Computed values

[optB86b-vdW] CdCuO2 (R3m), ε_[0001] = -0.5%, uniaxial (remark: doubtful): volume per atom = 13.8 Å^3/atom
[PET-OMat-S (machine-learned potential)] In2BAsSb2 (P3m1): volume per atom = 27.8 Å^3/atom
[PET-OMat-S (machine-learned potential)] TiBiFe2O6 (R3) (remark: not the ground state): volume per atom = 12.2 Å^3/atom
[MACE-MPA-0 (machine-learned potential)] In4AlP2Sb3 (R3m), biaxial ε∥ = +2.25%, (0001) plane: volume per atom = 31.5 Å^3/atom
[PET-OMAD-S (machine-learned potential)] monoclinic InGaO3: volume per atom = 12.4 Å^3/atom [experiment: InGaO3 (P63/mmc): volume 11.42 Å³/atom (diffraction)]
[GGA-PBEsol] AgIn2 (I4/mmm): volume per atom = 21.5 Å^3/atom [experiment: AgIn2 (I4/mcm): volume 22.17 Å³/atom (diffraction)]
[DFT-LDA] YGaN2 (I41/amd): volume per atom = 12.0 Å^3/atom
[PBE+D3] 6H-SiC (P63mc), input structure in space group P63mc: volume per atom = 10.4 Å^3/atom [experiment: volume 10.36 Å³/atom (6-layer polytype, diffraction)]
[r²SCAN] WO3 (P-421m), ε_[110] = +0.5%, uniaxial: volume per atom = 14.0 Å^3/atom [experiment: unstrained WO3 (P21/c): volume 13.22 Å³/atom (diffraction)]
[MACE-MPA-0 (machine-learned potential)] Li6O2ClBr (P4/mmm), ε_[001] = +2.4%, uniaxial: volume per atom = 12.6 Å^3/atom
[GGA-PBEsol] anduoite (RuAs2): volume per atom = 16.6 Å^3/atom [experiment: volume 16.61 Å³/atom (diffraction)]
[MS2] β′-AgZn: volume per atom = 15.1 Å^3/atom [experiment: volume 15.72 Å³/atom (diffraction)]
[DFT-LDA] Na5LiTe6 (P-62m): volume per atom = 29.2 Å^3/atom
[GGA-PBEsol] HgZnSeTe (R3m): volume per atom = 28.9 Å^3/atom
[GGA-PBEsol] ZrCrN2 (P-3m1) (remark: not the ground state): volume per atom = 10.4 Å^3/atom
[PET-MAD-S 1.6 (machine-learned potential)] ZrSi5N8 (I-4): volume per atom = 10.5 Å^3/atom
[PET-OMat-S (machine-learned potential)] CaGe4S5 (I4/mmm): volume per atom = 21.1 Å^3/atom
[GGA-PBEsol] ZrSb2 (Fddd): volume per atom = 23.0 Å^3/atom [experiment: ZrSb2 (Pnnm): volume 24.13 Å³/atom (diffraction)]
[PBE+U] Na11Tl3Mn2O9 (P3): volume per atom = 17.6 Å^3/atom
[GGA-PBEsol] Ag2CuAl2 (I4/mmm): volume per atom = 14.8 Å^3/atom
[GGA-PBEsol] BaSrHf2O6 (P4/mmm), biaxial ε∥ = -0.8%, (110) plane: volume per atom = 13.9 Å^3/atom
[DFT-LDA] CaPbTi2O6 (P4/mmm), pressure: 8 GPa: volume per atom = 11.0 Å^3/atom
[GGA-PBEsol] ordered Sc0.75In0.25N (C2/m): volume per atom = 11.5 Å^3/atom
[PW91] NbP (Fm-3m): volume per atom = 16.5 Å^3/atom
[DFT-LDA] In3P2As (P63mc): volume per atom = 25.7 Å^3/atom
[PET-OMat-S+D3(BJ) (machine-learned potential)] ordered Hf0.5Zr0.5O2 (P-4m2), ε_[110] = +1.6%, uniaxial: volume per atom = 11.3 Å^3/atom
[revPBE] ordered Ga0.5Al0.5As (P3m1): volume per atom = 24.2 Å^3/atom
[rev-vdW-DF2] TaReSe3Te (P3m1): volume per atom = 22.4 Å^3/atom
[EAM (force field)] FePdPt2 (I4/mmm): volume per atom = 13.9 Å^3/atom
[PBE+D3(BJ)] Sb4Se3S3 (Pmn21), -0.8% biaxial strain in the (010) plane: volume per atom = 24.8 Å^3/atom
[optB88-vdW] SrZn2Ge2 (I4/mmm): volume per atom = 21.6 Å^3/atom
[MACE-MPA-0 (machine-learned potential)] Cu3PAs (P-6m2), pressure: 4 GPa: volume per atom = 16.9 Å^3/atom